DFT results

Formula; Symmetry; System; Functional; Remark; Calculated band gap [eV]; observed
Ru2Ni; P4/nmm; -2% biaxial strain in the (100) plane; DFT-PBEsol; -; 0.0; -
zinc-blende HgO; -; -; PBE0; doubtful: the k-mesh, or the interpolation on it, may be too coarse; 0.5; HgO (montroydite, Pnma): band gap = 1.9 eV
Y4AsO4Cl; P2/m; -1% uniaxial strain along [010]; PBE0@PBE; -; 2.4; -
SrZn₂Ge₂; No. 139; (001) plane strained biaxially by +1%; DFT (r2SCAN); -; 0.0; unstrained SrZn2Ge2 (I4/mmm): band gap = 0 eV (metallic, no gap)
GeBi3SbTe7; P3m1; at 2 GPa; hybrid DFT (HSE06); doubtful: the step to a band edge, which was taken from another method's bands, may not hold here; 0.5; -
Al₃As₂Sb; No. 156; (101̄0) plane strained biaxially by +1.5%; DFT (r2SCAN); -; 0.9; -
Cs2CaCl4; I4/mmm; -; DFT-PBE; -; 5.3; -
Rb₂PtS₂; No. 71; uniaxial [100] strain of -3.6%, laterally clamped; HSE06@PBE; -; 2.4; -